{"formula": "InGa7P8", "sg": "R3m", "case": "point defect Te_P (site 3 of 8), substitution level 1/24", "xc": "DFT-r2SCAN", "calculated largest gap near EF [eV]": 1.559, "calculated gap between the highest occupied and lowest unoccupied levels [eV]": 0.000}
{"formula": "Mg2Mo3O8", "sg": "P63mc", "xc": "r²SCAN0", "remark": "doubtful: this method may have relaxed the cell to another structure than the given one", "calculated largest gap near EF [eV]": 2.883, "calculated gap between the highest occupied and lowest unoccupied levels [eV]": 2.883}
{"formula": "Ga6P2AsSb3", "sg": "P1", "xc": "DFT-HSE06", "calculated largest gap near EF [eV]": 0.680, "calculated gap between the highest occupied and lowest unoccupied levels [eV]": 0.680}
{"formula": "InAlP2", "sg": "Aem2", "case": "point defect Cd_In (site 1 of 2), substitution level 1/8", "experiment": "Al0.5In0.5P (alloy, F-43m): smallest direct gap 2.69 eV (film, 5 K)", "xc": "optB88-vdW", "calculated largest gap near EF [eV]": 1.512, "calculated gap between the highest occupied and lowest unoccupied levels [eV]": 0.000}
{"formula": "Mg2CdZnTe4", "sg": "I-42m", "case": "point defect Cu_Cd, substitution level 1/4", "xc": "DFT-HSE06", "calculated largest gap near EF [eV]": 2.285, "calculated gap between the highest occupied and lowest unoccupied levels [eV]": 0.000}
{"formula": "alpha-arsenic triselenide", "experiment": "band gap 2.1 eV (crystalline)", "xc": "HSE06+D3(BJ)", "calculated largest gap near EF [eV]": 2.041, "calculated gap between the highest occupied and lowest unoccupied levels [eV]": 2.041}
{"formula": "montroydite (mercuric oxide)", "sg": "Pnma", "experiment": "band gap 2.2 eV (at an unstated temperature)", "xc": "rVV10", "calculated largest gap near EF [eV]": 1.033, "calculated gap between the highest occupied and lowest unoccupied levels [eV]": 1.033}
{"formula": "Al6P5As", "sg": "C222", "case": "point defect S_As, substitution level 1/6", "xc": "DFT-HSE06", "calculated largest gap near EF [eV]": 2.069, "calculated gap between the highest occupied and lowest unoccupied levels [eV]": 0.000}